Calculated properties

When SiIn [No. 216] is calculated with LDA, the volume is 26.3 A^3/atom.

We ran r²SCAN on W2MoN3 [R32] (R32 order with 67% unlike pairs) and found that its calculated bandgap energy is 0.00 eV.

When W2SSe3 [P-3m1] is calculated with optB88-vdW, the volume is 20.7 A^3/atom.

We ran WC on ZnRhY2 [No. 123] (-3% biaxial strain in the (001) plane) and found that its density of states within about 0.2 eV of the Fermi energy is 0.669 states/eV per atom and its half-trace of the in-plane stress tensor (compression negative) is -4.000 GPa.

We ran MEAM (force field) on rock-salt TiN [Fm-3m] (+2.25% biaxial strain in the (001) plane, other dimensions held) and found that its strain-induced change in total energy is 21.11 meV/atom and its half-trace of the in-plane stress tensor (compression negative) is 14.70 GPa.

When Ga4Sr [No. 139] is calculated with r2SCAN+D3(BJ) (remark: doubtful: it includes the strain energy of another functional's geometry), the formation energy per atom is -0.49 eV atom⁻¹.

In the lab, unstrained GaP (zincblende, F-43m) shows a static permittivity of 11.1 (300 K). When wurtzite gallium phosphide [No. 186] (+1.5% uniaxial strain along [1-100], other dimensions held) is calculated with PBEsol (remark: doubtful), the static k value is 12.5.

We ran PW91 on SnAuNi2 [No. 225] and found that its density of states within about 0.2 eV of the Fermi energy is 0.518 states/eV per atom and its average band velocity magnitude at E_F is 6.816 10⁵ m/s.

We ran r2SCAN+rVV10 on W3MoS8 [P-6m2] (+1% uniaxial strain along [1-100]) and found that its strain-induced change in total energy is 1.292 meV/atom and its uniaxial stress (tension positive) is 2.280 GPa.

When SnAgNa [No. 194] is calculated with PBE, the formation energy per atom is -0.13 eV atom⁻¹.

We ran PET-OMat-S (machine-learned potential) on CaCuGaP2 [I-4m2] (remark: without LO-TO splitting) and found that its highest phonon wavenumber at q = 0 (without LO–TO splitting) is 289 1/cm.

As measured, Pd2MnSb (Fm-3m) has a saturation moment per atom of 1.1 μB (L2_1 Heusler). We ran PBE+D2 on Heusler Pd2MnSb and found that its net spin moment is 1.07 Bohr magnetons per atom.

We ran PET-OMat-S (machine-learned potential) on SbAlPAs [No. 25] (remark: without LO-TO splitting) and found that its highest phonon wavenumber at q = 0 (without LO–TO splitting) is 358 1/cm.

We ran PBE+D3 on Mg2CdZnO4 [P4/mmm] (P4mm order with 57% unlike pairs) (remark: doubtful: it includes the strain energy of another functional's geometry) and found that its energy per atom referenced to the P4mm-ordered phase with 29% unlike pairs is -4.884 meV/atom.

We ran vdW-DF-cx on Zn2NI [P3m1] and found that its compression modulus is 52 GPa.

When Nb6V4Pt5 [P42/mnm] is calculated with PBE, the net spin moment is 0.00 Bohr magnetons per atom.

We ran SevenNet-0 (machine-learned potential) on InNiAu [No. 194] and found that its C11 is 39.72 GPa, its C12 is 194.9 GPa, its C13 is 92.77 GPa, its C33 is 153.3 GPa and its C44 is -0.45 GPa.

We ran PBE on Co2RhPt [No. 166] and found that its density of states within about 0.2 eV of the Fermi energy is 1.183 states/eV per atom, its average band velocity magnitude at E_F is 3.437 10⁵ m/s, its spin polarisation of the electronic states near the Fermi level is -50.94 % and its largest single-site spin moment (m_max) is 1.960 μ_B.

When LiF (Fm-3m) is measured, the volume is 8.17 Å³/atom (diffraction). We ran SevenNet-0 (machine-learned potential) on zinc-blende lithium fluoride and found that its volume is 10.6 A^3/atom.

When ZrW3O8 [No. 10] is calculated with PET-OMAD-S (machine-learned potential), the lowest ω_opt(Γ) (< 0 if imaginary) is 82.80 1/cm.

We ran PBEsol on low-cristobalite gallium phosphate (+1.6% uniaxial strain along [010], other dimensions held) and found that its average nearest-neighbour interatomic distance is 1.589 Å, its minimum first-shell distance around P is 1.541 Å and its maximum first-shell bond length around phosphorus is 1.543 Å.

In the lab, Ge3N4 (phase not stated) shows a formation enthalpy of -68.2 kJ/mol (298 K). We ran PBEsol on beta-germanium nitride (started as P63/m) (remark: doubtful) and found that its formation energy per atom is -0.14 eV atom⁻¹.

When Ba2ZrTiO6 [P4/mmm] is calculated with PBE, the CBM effective mass is 0.65 m_0.

Experimentally, Ti2Cd (I4/mmm) has a volume of 18.36 Å³/atom (diffraction). We ran PBE on Ti2Cd [I4/mmm] and found that its volume is 18.4 A^3/atom.